Computed values

formula  symmetry  system  measured  theory  result
rhombohedral HfTa₂Nb₂C₅  R-3m  ε_biax = -1.5% in the (0001) plane  -  PET-MAD-S 1.6 (machine-learned potential)  energy difference ΔE with respect to the unstrained lattice 7.080 meV/atom; mean biaxial stress (tension positive) -6.595 GPa
rhombohedral ordered Al₁.₅Ga₀.₅O₃  R3  -  -  PBE  atomic volume 9 Å³/atom
ScAl4BN6  P3m1  -  -  AM05  hole effective mass (harmonic mean over directions) 1.069 m0
orthorhombic BaTiO₃  Amm2  -  BaTiO3 (tetragonal, P4mm): smallest direct gap = 3.05 eV (single crystal, 298 K, from k^2 extrapolation, optical absorption edge)  PBEsol  computed smallest valence-to-conduction band gap at the same k-point 2.381 eV
HfTaNb2N4  R-3m  -  -  AM05  average DOS within approximately ±0.2 eV of the Fermi level 0.372 states/eV per atom
Mn3Co3Ga2N2  Pmmm  -3% biaxial strain in the (100) plane  -  PBEsol  unit-cell parameter a 3.769 Å; cell parameter along the b axis 3.601 Å; c 7.182 Å; density 8.672 g/cc; mean distance to the closest neighbouring atom 1.961 Å; shortest Co–neighbor distance in the first coordination shell 1.782 Å
Heusler FeCo₂Ge  Fm-3m  pressure: 10 GPa  -  LDA  average Fermi velocity 2.331 10⁵ m/s; highest spin magnetic moment among all atomic sites 2.672 μ_B
rhombohedral NaYAsBr  R3m  -  -  PBE  atomic volume 28 Å³/atom
orthorhombic GaVO₄  Cmmm  -  -  PBE  conduction-band effective mass 0.71 m0
rutile-type ZrO₂  -  (001) biaxial strain, ε_∥ = -2.25%, ε_⊥ = 0  unstrained ZrO2 (P21/c): band gap = 5.5 eV  HSE06@PBE  computed band gap E_g 5.7 eV
monoclinic WIr₃O₈  P2/m  -  -  revTPSS  average DOS within approximately ±0.4 eV of the Fermi level 0.506 states/eV per atom
theta-Al₂O₃  -  -  -  PET-OMAD-S (machine-learned potential)  lowest optical phonon frequency at Γ (imaginary shown as negative) 192.1 cm-1
orthorhombic AgLiTa₂O₆  Cmmm  -  -  GW (G0W0 from PBE)  computed smallest valence-to-conduction band gap at the same k-point 2.972 eV
Cs₂AgBiCl₆ double perovskite  Fm-3m  -  -  optB88-vdW  lowest optical phonon frequency at Γ (imaginary shown as negative) -31.16 cm-1
MnCoAlSi  F-43m  +1.5% uniaxial strain along [111], other dimensions held  -  vdW-DF-C09  average Fermi velocity 3.025 10⁵ m/s; energy difference ΔE with respect to the unstrained lattice 3.083 meV/atom; σ (uniaxial, tension positive) 5.315 GPa
orthorhombic SnCSi₂O₈  Pmmm  -  -  MACE-MPA-0 (machine-learned potential)  ΔH_f -1.4 eV per atom
rhombohedral In₅B₂P₄As₃  R3m  -  -  PBE  computed band gap E_g 0.0 eV
cubic CaHfFe₄  F-43m  -  -  MACE-MPA-0 (machine-learned potential)  B_0 114 GPa
orthorhombic Mn₂PtPd₃Ni₆  Pmm2  -  -  MACE-MPA-0 (machine-learned potential)  ΔH_f -0.1 eV per atom
rhombohedral TiWC₂  R-3m  -  -  PBE  density 10.28 g/cc; mean distance to the closest neighbouring atom 2.170 Å; unit-cell parameter a 3.068 Å; c 30.41 Å; average of the 6 shortest interatomic distances from the W site 2.185 Å
rhombohedral ordered GeS₁.₇₅Se₀.₂₅  R3m  -  -  PET-MAD-S 1.6 (machine-learned potential)  atomic volume 20 Å³/atom
VSe2  -  sheet, +1% biaxial strain in its plane  -  HSE06  conduction band minimum below the vacuum level 5.4 eV
trigonal ordered Cd₀.₅Zn₀.₅Te  P3m1  -  -  GW (G0W0 from PBE)  computed smallest valence-to-conduction band gap at the same k-point 1.329 eV
orthorhombic CrO₃  Ama2  ε_biax = -3.6% in the (001) plane  -  PBE+D3(BJ)  largest O–ligand distance in the first coordination shell 1.746 Å; (001) out-of-plane strain 2.819 %